First-principles data

Formula	Space group	Case	Functional	Atomic volume [Å³ per atom]	lab value
TaNb2C3	P-6m2	-	GGA-PBEsol	11.3	-
TaW6	Fmmm	-1% biaxial strain in the (010) plane	GFN1-xTB (tight binding)	16.8	-
ordered ReS0.5Se1.5	P3m1, no. 156	-	LDA	18.1	-
germanium monosulfide (GeS)	R3m, no. 160	under uniaxial strain of -2% in the [0001] direction	MACE-MPA-0 (machine-learned potential)	20.8	unstrained GeS (Pnma): volume = 20.48 Å³/atom (diffraction)
V2InTlO6	R3, no. 146	-	GGA-PBEsol	23.6	-
WCS	C2/m, no. 12	-	GGA-PBE	12.0	-
InBN2	Pmm2, no. 25	-	rev-vdW-DF2	12.5	-
CaCu5	P6/mmm	-	PBE+D3(BJ)	14.4	-